- monoclinic ordered CuGaTe<sub>0.5</sub>S<sub>1.5</sub> (space group C2): HSE12s mean atomic volume 21.0 Å^3/atom
- β-cristobalite SiO2 (space group I-42d), -0.8% biaxial strain in the (001) plane: r2SCANh mean atomic volume 14.8 Å^3/atom [lab value: unstrained SiO2 (P3221): volume = 13.03 Å³/atom (diffraction)]
- tetragonal Y<sub>2</sub>HfC<sub>3</sub> (space group I4/mmm): rMS-RPBEl mean atomic volume 15.0 Å^3/atom
- triclinic Ba<sub>3</sub>As<sub>3</sub>P<sub>3</sub>N<sub>8</sub>O<sub>6</sub> (space group P1): PBEsol (remark: doubtful: the cell isn't fully relaxed) mean atomic volume 13.8 Å^3/atom
- trigonal Hg<sub>6</sub>S<sub>3</sub>Se<sub>2</sub>Te (space group P3m1): r2SCAN (remark: doubtful: two programs disagree under PBEsol) mean atomic volume 28.7 Å^3/atom
- CsTlCu2Br2Cl2 (space group C2): HSEsol+SOC mean atomic volume 32.1 Å^3/atom
- rhombohedral CaHfN<sub>2</sub> (space group R-3m): SOGGA mean atomic volume 12.7 Å^3/atom
- orthorhombic Na<sub>2</sub>ZrO<sub>3</sub> (space group Cmmm): WC mean atomic volume 12.9 Å^3/atom